Simulation summary

DFT (LDA) gives Nb2O5 (I4/mmm) a computed smallest direct gap of 0.975 eV. In the lab, Nb2O5 (orthorhombic, Pbam) shows a band gap of 3.5 eV.
PBE+D3(BJ) gives CuSO$_3$ (P2$_1$/m) a mean distance from the Cu site to its first shell of neighbours of 1.922 Å.
DFT (PBE) gives TiVGa5 (Pmc21) (+1% biaxial strain in the (010) plane) a computed band gap of 0.00 eV.
r2SCAN+rVV10 gives ferroelectric orthorhombic zirconia a volume of 11.3 Å³ per atom. In the lab, it shows a volume of 11.28 Å³/atom (diffraction).
DFT (PBEsol) gives Li$_6$S$_2$HI (C2) (biaxially strained by +1.5% in the (001) plane) a volume of 18.3 Å³ per atom.
DFT (PBE) gives tetragonal Ni₄ErP₄ (No. 87) (remark: 4f levels left out) a computed gap between filled and empty bands at the mesh's k-points, which can be wider than the band gap (0 if under 0.1 eV) of 0.00 eV.
DFT (r2SCAN) predicts that Pt3PdSi4 (Pm) (+2.4% shear strain between [001] and [100]) has a computed band gap of 0.00 eV.
DFT (PBEsol) predicts that In$_2$GaAlN$_4$ (P3m1) (P3m1 ordering, 10% unlike pairs) has a volume of 13.2 Å³ per atom.
DFT (PBEsol) predicts that InGa$_2$P$_3$ (Imm2) (+2% equibiaxial strain in (001), other strain components zero) has an energy relative to the unstrained cell of 8.698 meV/atom and a mean in-plane stress, positive in tension of 3.200 GPa.
DFT (PBE) predicts that YbZnS$_2$ (R$\bar{3}$m) (at a pressure of 6 GPa) (remark: 4f levels left out) has a computed band gap of 2.31 eV.
SCAN predicts that NiO (R-3m) has a largest spin moment on one atom of 1.592 μB. In the lab, it shows an ordered moment of 2 μB (rhombohedral, for Ni, neutron diffraction).
DFT (PBE) gives Y$_2$GaIn$_2$As (Amm2) (at a pressure of 1.5 GPa) a longest distance from As to its first shell of neighbours of 3.230 Å and a change in volume of -2.276 %.
DFT (PBEsol) predicts that iridium monosilicide (IrSi) (Pm$\bar{3}$m) (at a pressure of 1.5 GPa) has a density of states within about 0.2 eV of the Fermi level of 1.139 states/eV per atom and a mean Fermi velocity of 3.438 10⁵ m/s.
rev-vdW-DF2 gives ordered Mo$_{0.5}$W$_{0.5}$S$_2$ (P$\bar{6}$m2) (+1.6% equibiaxial strain in (0001), other strain components zero) a computed smallest direct gap of 1.342 eV. Experimentally, unstrained Mo0.5W0.5S2 (alloy, P63/mmc) has a smallest direct gap of 1.86 eV (300 K, A exciton transition energy, exciton binding not added).
DFT (r2SCAN) predicts that silicon disulfide (SiS$_2$) (C2) has a hole mass (harmonic mean over directions) of 1.536 m_e.
DFT (PBEsol) gives CdZnF4 (Cmmm) (at 9 GPa) a lattice constant a of 6.758 Å, a lattice constant b of 6.775 Å, a lattice constant c of 3.254 Å, a density of 5.657 g/cm³, a mean distance to the nearest neighbour of 2.006 Å and a shortest distance from F to its first shell of neighbours of 1.933 Å.
revPBE predicts that In$_2$Ga$_3$P$_4$As (Imm2) (+1.6% equibiaxial strain in (010), other strain components zero) has a mean electron mass of 0.05 electron masses.
DFT (LDA) gives Pt$_4$PdNi$_3$Si$_8$ (Pm) a volume of 13.5 Å³ per atom.
DFT (PBE) gives wurtzite beryllium telluride (remark: doubtful: the cell isn't fully relaxed) a bulk modulus of 120 GPa. In experiments on BeTe (F-43m), the bulk modulus is 66.8 GPa.
DFT (PBE) gives ordered Mg$_{0.4}$Zn$_{0.6}$S (R3m) a volume of 21.3 Å³ per atom.
SevenNet-0 (machine-learned potential) predicts that ZrSnO$_4$ (C2) has a volume of 26.6 Å³ per atom.
DFT (PBE) gives hexagonal close-packed lithium (uniaxial [11$\bar{2}$0] strain of -2%) (remark: without LO-TO splitting) a top optical phonon of 300 cm⁻¹.
PET-OMat-S (machine-learned potential) gives Hg$_2$Be$_5$S$_6$Te (R3m) (remark: without LO-TO splitting) a top optical phonon of 629 cm⁻¹.
DFT (PBE) predicts that zincblende gallium arsenide (uniaxial [001] strain of -2%) has a density of 5.045 g/cm³, a mean distance to the nearest neighbour of 2.492 Å, a shortest distance from Ga to its first shell of neighbours of 2.492 Å, a longest distance from Ga to its first shell of neighbours of 2.492 Å and a mean transverse strain of 0.631 %. In experiments on unstrained GaAs (zincblende, F-43m), the density is 5.32 g/cm³ (300 K).
DFT (PBEsol) predicts that ordered NbAs$_{0.25}$P$_{0.75}$ (C2) (biaxially strained by -2% in the (010) plane) has a longest distance from Nb to its first shell of neighbours of 2.558 Å and a strain normal to the (010) plane of 2.093 %.
DFT (PBEsol) gives cubic Laves phase NbCr$_2$ (biaxially strained by -1% in the (111) plane) a volume of 13.4 Å³ per atom. As measured, unstrained NbCr2 (Fd-3m) has a volume of 14.13 Å³/atom (diffraction).
SevenNet-l3i5 (machine-learned potential) predicts that Si$_3$GeSn$_2$ (I$\bar{4}$m2) (at a pressure of 1 GPa) has a volume of 25.3 Å³ per atom.
DFT (PBEsol) predicts that arsenopyrite-type cobalt diantimonide (+2.4% [100] uniaxial strain, lateral dimensions fixed) has a mean distance to the nearest neighbour of 2.515 Å, a shortest distance from Co to its first shell of neighbours of 2.490 Å and a longest distance from Co to its first shell of neighbours of 2.597 Å.
PET-MAD-S 1.6 (machine-learned potential) predicts that NaSrP (P$\bar{6}$2m) (biaxially strained by +1% in the (0001) plane) has a volume of 25.7 Å³ per atom.
revPBE predicts that Hf$_2$VC$_3$ (P$\bar{3}$m1) (remark: doubtful: it includes the strain energy of another functional's geometry) has an energy of formation of -0.76 eV per atom.
PBE0@PBE gives GaAlN2 (Pmn21) (+3% biaxial strain in the (100) plane) a computed smallest direct gap of 4.303 eV.
DFT (r2SCAN) gives ordered Hf$_{0.75}$Ti$_{0.25}$O$_2$ (Cmmm) a density of 9.557 g/cm³, a mean distance to the nearest neighbour of 2.133 Å, a lattice constant a of 7.031 Å, a lattice constant b of 9.962 Å, a lattice constant c of 3.529 Å and a mean distance from the Ti site to its 8 nearest neighbours of 2.124 Å.